- tetragonal GaTi15O32 (P-4m2): r2SCANh V/N 11 Å^3/atom
- trigonal Bi2FeO6 (P321): r2SCAN+rVV10 V/N 13 Å^3/atom
- Cu2CdSiS4 (I-42m): HSE06 V/N 19 Å^3/atom [observed: Cu2CdSiS4 (Pmn21): volume 19.24 Å³/atom (diffraction)]
- orthorhombic SbAsSe3 (Pnma): r2SCAN+rVV10 V/N 26 Å^3/atom
- monoclinic FeIn24As7Te24 (Cm): r2SCAN+rVV10 V/N 33 Å^3/atom
- triclinic BiMnO(AsO4) (P-1): r2SCAN+U V/N 14 Å^3/atom
- Fe3Pd8 (C2/m): r2SCAN+rVV10 V/N 14 Å^3/atom
- monoclinic Mg2Nb2O7 (P2_1/c): r2SCAN V/N 13 Å^3/atom
- orthorhombic W3CoB3 (Cmcm): r2SCAN V/N 10 Å^3/atom [observed: volume 10.24 Å³/atom (diffraction)]
- Cu2MgSiTeSe3 (Cm): r2SCAN V/N 23 Å^3/atom
- monoclinic MgIn2GeN4 (Pc): r2SCAN V/N 14 Å^3/atom
- rhombohedral Ni2CuSi4 (R-3m): r2SCAN V/N 13 Å^3/atom